Nd2NiO4 [I4/mmm], P = 9 GPa by DFT (PBE) (remark: not the ground state) → lattice constant a 3.715 Å, lattice constant c 12.29 Å, density 8.053 g/cm³, mean distance to the nearest neighbour 2.065 Å, shortest distance from Nd to its first shell of neighbours 2.258 Å, longest distance from Nd to its first shell of neighbours 2.671 Å [expt.: Nd2NiO4 (I4/mmm) at ambient pressure: a = 3.854, c = 12.214 Å (diffraction)]
Cd2AsCl [P3m1], -2.4% biaxial strain parallel to (0001) by DFT (PBE) → lattice constant a 4.384 Å, lattice constant c 7.217 Å, density 4.633 g/cm³, mean distance to the nearest neighbour 2.617 Å, shortest distance from As to its first shell of neighbours 2.553 Å, longest distance from As to its first shell of neighbours 2.563 Å